Calculated properties

InGa2Al2As5 in Cm by SevenNet-l3i5 (machine-learned potential) => volume 25 Å^3/atom
trigonal ordered InTe0.25Se0.375S0.375 in P3m1 by DFT-LDA => volume 28 Å^3/atom
tetragonal CdHfAs2O8 in I-4m2 by MACE-MPA-0 (machine-learned potential) => volume 13 Å^3/atom
cubic K2AgInBr6 in Fm-3m by SevenNet-l3i5 (machine-learned potential) => volume 34 Å^3/atom
Ba4Mg2In2SiGe3 in Fmm2 by DFT (PBEsol) => volume 30 Å^3/atom
chalcopyrite copper aluminum disulfide by DFT-LDA => volume 18 Å^3/atom [observed: volume 18.38 Å³/atom (diffraction)]
cubic aluminum nitride (AlN) in Fm-3m by r2SCAN meta-GGA => volume 8 Å^3/atom [observed: AlN (P63mc): volume 10.43 Å³/atom (diffraction)]
monoclinic CoNiGeSi in P21 by SevenNet-l3i5 (machine-learned potential) => volume 12 Å^3/atom
orthorhombic ordered GeS0.25Se0.75 in Pmc21 by DFT-LDA => volume 21 Å^3/atom
AlB2-type molybdenum diboride by r2SCAN meta-GGA => volume 9 Å^3/atom [observed: volume 8.36 Å³/atom (diffraction)]
triclinic ordered Hg0.25Zn0.75S0.5Se0.5 in P1 by DFT (PBE) => volume 23 Å^3/atom
α-molybdenum ditelluride by r2SCAN+rVV10 => volume 26 Å^3/atom [observed: volume 24.96 Å³/atom (diffraction)]
tetragonal InSn in P4/mmm by DFT (PBE) => volume 28 Å^3/atom
Ag2In3 in P-3m1 by r2SCAN meta-GGA => volume 23 Å^3/atom
rhombohedral ordered Sn0.25Si0.25Ge0.5 in R3m by DFT (PBE) => volume 26 Å^3/atom
monoclinic ordered Cd0.5Mg0.125Zn0.375Se0.375Te0.625 in Pm by PET-OMat-S (machine-learned potential) => volume 31 Å^3/atom
WSSe in R3m by CHGNet 0.3.0+D3(BJ) (machine-learned potential) => volume 18 Å^3/atom
tetragonal Zr2CN in P4/mmm by DFT (PBE) => volume 13 Å^3/atom
cubic TiLi in Pm-3m by DFT (PBE) (remark: doubtful) => volume 16 Å^3/atom
L11 PtCu in R-3m by EAM (force field) => volume 13 Å^3/atom
orthorhombic ordered MoAs0.5P0.5 in Pmc21 by DFT (PBE) => volume 16 Å^3/atom
trigonal Ta2ZnS4 in P-3m1 by PBE+D3(BJ) => volume 17 Å^3/atom
rhombohedral ordered In0.5Ga0.5S in R3m by PBE+D3(BJ) => volume 24 Å^3/atom
AgPb in Pm-3m by DFT (PBE) => volume 25 Å^3/atom